Ta2NiS5 [Cmcm] by r²SCANh => mean atomic volume 20.8 Å³/atom
alpha-potassium lutetium double tungstate by PBE+D3 => calculated band gap Eg 3.56 eV
RbC8 (rubidium graphite) [Fddd, no. 70] by BLYP => longitudinal wave velocity vl 8.39 km/s, transverse sound velocity vt 5.15 km/s, Debye temperature 256 K [observed: Debye temperature = 361.9 K (calorimetric, low-temperature calorimetry)]
NbAu2 [P6/mmm, no. 191] by rVV10 => mean atomic volume 18.1 Å³/atom [observed: volume = 16.69 Å³/atom (diffraction)]
rock-salt uranium(II) oxide by optB88-vdW => enthalpy of formation -2.52 eV/atom
Tl-2212 (TBCCO-2212) by r²SCAN+D4 => a 3.835 Å, unit-cell parameter c 29.871 Å [observed: a = 3.855, c = 29.318 Å (some Tl/Ca site mixing)]
TiBr2 (titanium(II) bromide) [P-3m1, no. 164] by PBE+D3 => site-resolved spin magnetic moment of Ti 1.26 μB
ε-FeSi [P213] by PBE0 => B0 157 GPa [observed: bulk modulus = 172 GPa (B20, powder, X-ray diffraction in multianvil apparatus)]